Within HSE06 hybrid DFT, Ti2ZrMoSe8 in P2/m is found to have a calculated E_gap of 0.00 eV.
MnPd2Ag in P4/mmm (at 16 GPa) was studied in HSEsol, where its calculated E_gap equals 0.00 eV.
Mn3WO6 in R-3 was studied in HSE06 hybrid DFT (remark: not the ground state), where its calculated E_gap equals 2.48 eV.
NbW2S5Te in Cm was studied in M11-L, where its calculated E_gap equals 0.00 eV.
In2GaAl2BAs6 in P1 (P1 configuration, 60% heteroatomic pairs) was studied in HSE06 hybrid DFT, where its calculated E_gap equals 0.78 eV.
Ta6FeP2 in P-62m (+1.12% shear strain between [1-100] and [11-20]) was studied in HSE12s+SOC, where its calculated E_gap equals 0.00 eV.
Cd2Hg3ZnS6 in Cm (at 4 GPa) was studied in mBJ, where its calculated E_gap equals 1.58 eV.
CaY2GaO in P4/mmm was studied in WC, where its calculated E_gap equals 0.00 eV.
Within AM05, BaRhO6Cl in P312 is found to have a calculated E_gap of 0.89 eV.
Within HSE06 hybrid DFT, Sc3AlN4 in P2/m is found to have a calculated E_gap of 1.28 eV.
C17H15NO4 in P1 (+2% equibiaxial strain in (001)) was studied in HSE06+D3(BJ), where its calculated E_gap equals 3.37 eV.
Within DFT-LDA, HfFeBC in P4/nmm (+1.5% equibiaxial strain in (001)) (remark: not the ground state) is found to have a calculated E_gap of 0.00 eV.
Within DFT (PBEsol), tetragonal sodium tantalate is found to have a calculated E_gap of 2.26 eV. As measured, NaTaO3 (perovskite, Pnma) has a band gap of 4.0 eV (powder, solid-state synthesis at 850 °C).
Co6Zn2CdSi3 in Cmmm was studied in DFT (PBEsol), where its calculated E_gap equals 0.00 eV.
Within PBEsol+SOC, RbLaS2 in P6_3/mmc (at the lattice parameters of RbYbS2) is found to have a calculated E_gap of 1.98 eV. Experiment gives RbLaS2 (R-3m) a band gap of 3.84 eV (doped, band edge in photoluminescence excitation).
Within HSE06 hybrid DFT, a two-dimensional structure of americium oxybromide (AmOBr) (remark: doubtful) is found to have a calculated E_gap of 2.31 eV.
SnGe2S3 in P2_1/m (at the lattice parameters of SnGe2Se3) was studied in HSE06 hybrid DFT, where its calculated E_gap equals 0.84 eV.
SnGe4SeTe4 in I4/mmm was studied in HSE06 hybrid DFT, where its calculated E_gap equals 0.40 eV.
In4GaSb5 in R-3m was studied in r2SCAN meta-GGA, where its calculated E_gap equals 0.00 eV. When Ga0.2In0.8Sb (alloy, F-43m) is measured, the band gap is 0.23 eV (polycrystal, 300 K, electrical and optical).
PdAuIn in I4mm was studied in r2SCAN-L, where its calculated E_gap equals 0.00 eV.
Pb2ZnO3 in P-3m1 was studied in LDA (VWN), where its calculated E_gap equals 0.00 eV.
Within optB88-vdW, Al3In2P2Sb3 in Cm is found to have a calculated E_gap of 0.82 eV.
InGa5AsSb5 in P3m1 (-1.2% [0001] uniaxial strain) was studied in PBEsol0, where its calculated E_gap equals 1.10 eV.
Fe4Pd3Pt2 in Imm2 was studied in DFT (PBEsol), where its calculated E_gap equals 0.00 eV.
Within PBEsol+DMFT, CuS2C2O6Cl6 in P-1 is found to have a calculated E_gap of 4.78 eV.
Within DFT (PBEsol), Mg2TeSe5 in C2/c is found to have a calculated E_gap of 0.00 eV.
Within HSE12, SnGe3Te4 in R-3m is found to have a calculated E_gap of 0.44 eV.
YIrAgAl5 in C2/m (+2% uniaxial strain along [010], other dimensions held) was studied in r2SCAN meta-GGA, where its calculated E_gap equals 0.00 eV.
HfVS3Te in P3m1 (+1.5% equibiaxial strain in (0001)) was studied in DFT (PBEsol), where its calculated E_gap equals 0.00 eV.
Sr2Ca2SiGe in Imma (+1.5% equibiaxial strain in (001)) was studied in WC, where its calculated E_gap equals 0.39 eV.
Within HSE12, MgSiB4 in P6/mmm is found to have a calculated E_gap of 0.00 eV.
Ag2HgSiS4 in Pmn2_1 (-1.5% equibiaxial strain in (001)) was studied in evGW0@r2SCAN, where its calculated E_gap equals 1.68 eV.